r2SCAN run on BaPd5Sb4 (P4/n), (210) surface finished: work function = 4.26 eV
r2SCAN run on CrRuB4 (Pmma), (013) slab, no spin finished: work function = 4.68 eV
r2SCAN run on NiAl2 (Fm-3m), (110) surface, no spin finished: work function = 4.57 eV
r2SCAN+rVV10 run on Zr5Pb2Te (Cmcm), (111) slab finished: work function = 3.80 eV
PBEsol run on Cu2In3Sn (Fmm2), (110) slab finished: work function = 4.08 eV
r2SCAN run on Ni2Si (Pnma), (210) surface, no spin finished: work function = 5.03 eV [experiment: Ni2Si (Pnma): work function = 4.9 eV]
r2SCAN run on Cr3SiB4 (Pmmm), (111) surface finished: work function = 4.89 eV
r2SCAN run on Mg5In2Ga (I4/mcm), (211) slab finished: work function = 3.73 eV
r2SCAN run on Sr3RuO5 (P4/mbm), (100) slab finished: work function = 3.24 eV
r2SCAN run on CaPt4Sn12 (Im-3), (100) slab finished: work function = 4.21 eV
r2SCAN+rVV10 run on tetragonal tungsten disilicide, (001) slab finished: work function = 4.65 eV [experiment: WSi2 (I4/mmm): work function = 4.7 eV (300 K)]
r2SCAN run on L12 lanthanum tristannide, (111) slab finished: work function = 3.61 eV
r2SCAN run on Mg2Ir3Sb (P-3m1), (10-12) slab finished: work function = 4.47 eV
r2SCAN run on La7Pt3 (P6_3mc), (10-10) slab finished: work function = 2.56 eV
r2SCAN run on kagome iron monostannide, (0001) slab finished: work function = 4.68 eV [experiment: FeSn (hexagonal kagome (alternating Fe3Sn and Sn2 layers), P6/mmm): work function = 4.1 eV (film, (0001) face, secondary electron cut-off photoemission)]
r2SCAN run on Nd2BiO (P4/nmm), (110) surface finished: work function = 2.37 eV
r2SCAN run on Sm4TaN5 (C2/m), (31-2) slab finished: work function = 1.78 eV
r2SCAN run on SmNiB4 (Cmmm), (111) slab, another cut, no spin finished: work function = 4.06 eV
r2SCAN run on LaSm2Th4N7 (P6_3/mmc), (11-22) slab finished: work function = 2.63 eV
r2SCAN run on PrRe2SiC (Cmcm), (110) surface finished: work function = 3.16 eV
r2SCAN run on Li8Sb (P-3m1), (01-11) surface finished: work function = 2.76 eV
r2SCAN run on Heusler Co2MnSi (Fm-3m), (331) slab finished: work function = 4.34 eV
r2SCAN+rVV10 run on Rh3AlBi2 (P-62m), (0001) surface finished: work function = 4.25 eV
r2SCAN run on Sr4Re6O19 (Pn-3), (100) slab finished: work function = 4.03 eV